First-principles data

Q: What does rVV10 give for WSCl4 (P-1) (external pressure of 1.5 GPa) (remark: without LO-TO splitting)?
A: The highest zone-center phonon frequency is 542 cm-1.

Task: estimate the MS2 result for YAuInGa4 (P4/mmm) (remark: doubtful: it includes the strain energy of another functional's geometry).
Answer: formation energy -0.38 eV/atom

Q: What does r²SCAN give for Sc2RuPt (P4/mmm) (biaxial ε_∥ = +2%, (100) plane) (remark: without LO-TO splitting)?
A: The highest zone-center phonon frequency is 316 cm-1.

When unstrained SrTiO3 (perovskite) is measured, the band gap is 3.2 eV (indirect, approximate).
Q: What does HSE06 give for SrTiO3 (Pnma) (on the lattice of CaTiO3)?
A: The calculated band gap is 3.56 eV.

Task: estimate the r²SCAN result for BaPbF2Br2 (P4mm).
Answer: mean electron effective mass 0.42 m_e

Q: What does SevenNet-0 (machine-learned potential) give for BaCuSn (P-6m2)?
A: The shear modulus (Hill average) is 13.67 GPa, the Young's modulus (Hill average) is 36.68 GPa, the elastic constant C11 is 61.87 GPa, the elastic constant C12 is 36.96 GPa, the elastic constant C13 is 26.52 GPa and the elastic constant C33 is 49.21 GPa.

Q: What does PBEsol give for Hf2Sb (I4/mmm)?
A: The resistivity from phonons at 300 K (in the basal plane) is 47.88 μΩ cm, the resistivity from phonons at 300 K (along c) is 24.52 μΩ cm, the electron-phonon coupling constant λ is 0.449 and the electrons' mean free path at 300 K is 3.951 nm.

Q: What does HSE06 give for SrGeNb2O8 (C2/m) (-2% biaxial strain in the (001) plane)?
A: The longest distance from Ge to its first shell of neighbours is 1.897 Å and the strain normal to the (001) plane is 1.471 %.

Task: estimate the rigid-ion Morse (force field) result for ordered Sr0.5Ca0.5Sc2O4 (F-43m) (biaxial ε_∥ = +0.75%, (110) plane) (remark: without LO-TO splitting).
Answer: highest zone-center phonon frequency 785 cm-1

Q: What does HSE06 give for TaRh5 (P-62m)?
A: The density of states within about 0.2 eV of the Fermi level is 0.800 states/eV per atom.

Experiment gives unstrained MgTe (F-43m) a band gap of 3.6 eV.
Q: What does DD-r2SCANH give for MgTe (R-3m) (biaxial ε_∥ = +1%, (0001) plane)?
A: The calculated smallest direct gap is 3.489 eV.

Task: estimate the PBEsol result for ordered Ga0.5Al0.5BSb2 (Cm).
Answer: elastic Debye temperature 332.7 K

Task: estimate the PBEsol+SOC result for Fe5NiGa2 (I4/mmm) (biaxial ε_∥ = -3%, (100) plane).
Answer: net magnetic moment 1.46 μB/atom

Q: What does r2SCAN+SOC give for In4AlN2Sb3 (R3m)?
A: The density of states within about 0.2 eV of the Fermi level is 0.193 states/eV per atom.

Q: What does LDA give for In2N (R-3m)?
A: The density of states within about 0.2 eV of the Fermi level is 0.261 states/eV per atom.

Q: What does HSE06+BSE give for AcScTeO6 (P312) (ε_[0001] = -2%, uniaxial)?
A: The refractive index at 589 nm with excitons is 2.018.